Calculations on dicobalt phosphide (No. 139) with PBEsol yield an elastic Debye temperature θD of 601.4 K.
Calculations on IrGe (No. 62) with PBEsol yield an elastic Debye temperature θD of 283.6 K. In experiments on IrGe (Pnma), the Debye temperature is 160 K (polycrystal, calorimetric, T^3 term of normal-state low-temperature heat capacity).
With HSE06+D3(BJ), we obtain for C4H4I2HgN2 (No. 15) an elastic Debye temperature θD of 130.1 K.
With PBEsol, we obtain for Al3Mo4 (No. 69) an elastic Debye temperature θD of 464.3 K.
With r2SCAN, we obtain for MoCr4Hf2Ta (No. 47) (keeping the TaNb2Cr4Mo lattice) an elastic Debye temperature θD of 256.2 K.
With r2SCAN, we obtain for ZnAu3La4 (No. 25) an elastic Debye temperature θD of 140.7 K.
Calculations on Ba2ZrO2Se2 (I4/mmm) with r2SCAN yield an elastic Debye temperature θD of 315.4 K.
With r2SCAN, we obtain for Ca4P2BrI (No. 166) an elastic Debye temperature θD of 298.4 K.
With vdW-DF-cx, we obtain for Zn2SrO3 (No. 71) an elastic Debye temperature θD of 457.3 K.
With r2SCAN, we obtain for Ga2Rh4CrCd (No. 123) an elastic Debye temperature θD of 376.7 K.
Calculations on Hf4Ga3Al (Pmm2) with PBEsol yield an elastic Debye temperature θD of 315.1 K.
Calculations on GaSc4SeS2 (No. 10) with r2SCAN yield an elastic Debye temperature θD of 436.8 K.
Calculations on AlRu5W2 (No. 38) (keeping the W2Ru5Co lattice) with PBEsol yield an elastic Debye temperature θD of 403.4 K.
With PBEsol, we obtain for TaNi2YO6 (No. 146) an elastic Debye temperature θD of 431.1 K.
Calculations on NiPt2Hf3Ge3 (No. 156) with PBEsol yield an elastic Debye temperature θD of 303.3 K.
With PBEsol, we obtain for Ag2S3 (Fdd2) an elastic Debye temperature θD of 153.4 K.